First-principles data

Q: What does PBEsol give for Zn2SeTe in P3m1 (-1.5% biaxial strain in the (11-20) plane, other dimensions held)?
A: The lowest zone-center optical phonon frequency (negative if imaginary) is 40.02 cm-1.

Q: What does PBE+D3(BJ) give for ordered ZrS1.5Se0.5 in P3m1?
A: The lowest zone-center optical phonon frequency (negative if imaginary) is 31.44 cm-1.

Task: estimate the rVV10 result for B1 SiC.
Answer: volume 8.5 Å³ per atom
In experiments on SiC (27-layer polytype, R3m), the volume is 10.34 Å³/atom (diffraction).

Q: What does BLYP give for LiGa3 in Pm-3m?
A: The volume is 19.1 Å³ per atom.

Task: estimate the PBE result for NiCo2SiGe in P-6m2.
Answer: volume 12.4 Å³ per atom

Q: What does PBE give for SrTiO3 in P4mm?
A: The calculated bandgap energy is 1.84 eV.
Experimentally, SrTiO3 (Pm-3m) has a band gap of 3.2 eV (bulk).

Q: What does r²SCAN give for Cd2STe in P3m1?
A: The calculated direct band gap is 0.483 eV.

Q: What does PBE0 give for Pb2TiSnO6 in P4/mmm?
A: The calculated direct band gap is 3.792 eV.